Computed values

crystal  space group  method  formation energy [eV/atom]  experimental value
Sm5DyN6  C2/m  r2SCAN  -1.77  -
rock-salt vanadium nitride  Fm-3m  PBE0  -1.34  formation enthalpy = -217.1 kJ/mol (cubic, 298 K)
B11 TiAg  -  r2SCANh  -0.04  formation enthalpy = -3.199 kJ/mol (powder, direct synthesis calorimetry)
CsHgN  C2/m  r2SCAN+rVV10  -0.23  -
Y3Al3Si  Imm2  r2SCAN  -0.58  -
Sc6FeIr5  Immm  r2SCAN  -0.94  -
EuCoF6  P-1  r2SCAN+U  -3.00  -
BaBiF6  P42/mcm  r2SCAN  -2.94  -
SnP2S6  R3  MS2  -0.35  -
eta-AuSn4  Ccce  MS2  -0.10  AuSn4 (Aea2): formation enthalpy = -39.5 kJ/mol (solution calorimetry)
Ti2CoAl  I4/mmm  r2SCAN  -0.40  -
hexagonal Na3Sb  P63/mmc  revTPSS  -0.47  formation enthalpy = -200 kJ/mol (298 K, thermochemical tables)
paraelectric SbSI  Pnma  revTPSS  -0.35  SbSI (phase not stated): formation enthalpy = -25.4 kcal/mol (vapour pressure measurement)
MnAsF2  P21/m  r2SCAN+U+rVV10  -2.00  -
La2RuSi2  C2/m  r2SCAN  -0.79  -
rock-salt titanium nitride  -  r2SCANh  -1.93  formation enthalpy = -336 kJ/mol (NaCl type, 298 K)
FeV2O4  Fd-3m  HSE06  -2.47  -
Zr6BCl14  Cmce  r2SCAN  -2.05  -
antifluorite Mg2Sn  Fm-3m  MS2  -0.19  formation enthalpy = -78.4 kJ/mol
Sm2BiO2  I4/mmm  r2SCAN  -2.88  -
Sm3Co2Ge3  Cmcm  r2SCAN  -0.68  -
Cs2BiF6  Fm-3m  r2SCAN  -2.62  -
Ba5Si2As  I4/mcm  r2SCAN  -0.72  -
boron antimonide  F-43m  revTPSS  0.37  -